Simulation summary

## Fe₄Mn (C2/m), ε_biax = +3.6% in the (001) plane
r²SCAN results
net magnetization: 2.76 Bohr magnetons per atom

## ordered Mg₀.₄Zn₀.₆O (Imm2)
rigid-ion Morse (force field) results
Hill shear modulus: 34.61 GPa
VRH Young's modulus: 95.86 GPa
Hill-averaged Poisson ratio: 0.385
isotropic aggregate VP: 6.370 km s⁻¹
vt (polycrystal): 2.756 km s⁻¹
Debye temperature from elastic wave velocities: 406.8 K

## AuC₂Rb (P4/mmm)
r²SCAN results
V/N: 26.2 Å³ per atom

## La₂LuNi₉ (R3̄m)
SevenNet-0 (machine-learned potential) results
formation enthalpy: -0.35 eV atom⁻¹

## O₃PbSn (I4/mcm), ε_biax = -0.75% in the (001) plane
HSE06 results
V/N: 13.3 Å³ per atom
observed: unstrained O3PbSn (Fd-3m): volume = 15.39 Å³/atom (diffraction)

## Cu₅FeV₂ (P4̄m2)
PBEsol+SOC results
largest on-site spin moment: 1.519 μB
magnitude of the largest atomic orbital magnetic moment: 0.030 μB

## AlCa₃N₃ (Cmcm), same cell size and shape as Ca₃MnN₃
PBEsol results
mean distance to the closest neighbouring atom: 2.023 Å
average of the 3 shortest interatomic distances from the Al site: 1.832 Å

## S₅Sb₆Se (P1)
HSE06+D3(BJ) results
theoretical band-gap energy: 0.00 eV